Crystal, Symmetry, Theory, Volume per atom [A^3/atom], experimental value
As1 Au1 Na2, #63, r²SCAN, 22.4, -
Al5 C3 N1, #194, r²SCAN, 11.1, Al5 C3 N1 (P63mc): volume 11.22 Å³/atom (diffraction)
GeSi2S6, C2/c, r²SCAN, 22.9, -
Ag2 S1 Se3 Y2, #8, r²SCAN, 23.9, -
F6 Sn1 Zr1, #225, r²SCAN, 21.5, "F6 Sn1 Zr1 (P2/c): volume 13.83 Å³/atom (295 K, diffraction)"
Na1 Nd1 S2, #166, r²SCAN, 24.5, -
delafossite-type NdCuO2, -, r²SCAN, 17.2, volume 16.99 Å³/atom (diffraction)
Sr2BiFeO6, P21/c, r²SCAN+U, 13.3, -
ErZnGa, P63mc, r²SCAN, 19.3, -
Ba2 O6 Os1 Y1, #225, r²SCAN, 14.7, -
Ga1 Mn1 Nd3 S7, #173, r²SCAN, 22.3, -
K4CuV5O15Cl, P4, r²SCAN, 16.4, volume 16.40 Å³/atom (diffraction)
BaYAgS3, Cmcm, r²SCAN, 24.4, -
HfNi4As2, P42/mnm, r²SCAN, 13.0, -
Cu2ZnSnTeSe3, Cm, r²SCAN+rVV10, 24.1, -
Ta2O5 (tantalum(V) oxide), #63, r²SCAN, 14.0, Ta2O5 (Pmmm): volume 12.73 Å³/atom (diffraction)
GeSe (germanium(II) selenide), #166, r²SCAN+rVV10, 23.8, GeSe (Pnma): volume 22.91 Å³/atom (diffraction)
Pu3Si2, P21/c, r²SCAN, 23.5, -
Pb6Se5, C2/m, r²SCAN+rVV10, 29.9, -
BaIBr (barium bromide iodide), #62, r²SCAN+rVV10, 36.9, -
C1 La2 N6 Si4, #62, r²SCAN, 12.4, -
ZnGa2Se3S, P1, r²SCAN, 23.4, -
Al1 O6 V1 Y2, #14, r²SCAN+U, 10.7, -
Ag3 F6 Na3 O6 W2, #148, r²SCAN, 13.5, volume 13.63 Å³/atom (diffraction)
O14 P4 Sn3, #14, r²SCAN, 14.5, -
Br3 I1 U1, #12, r²SCAN+rVV10, 36.7, -
AgInSnS4, Imma, r²SCAN, 22.6, -
Co1 F4 Zn1, #14, r²SCAN+U, 11.6, -
K2Co3V2O8(OH)2, C2/m, r²SCAN+U, 12.1, -
Li6UO6 (hexalithium uranate), #166, r²SCAN, 11.4, volume 11.35 Å³/atom (diffraction)
O6 Rh1 Sc1 Sr3, #167, r²SCAN, 13.6, -
tavorite-type ferric hydroxysulfate, -, r²SCAN+U, 10.7, -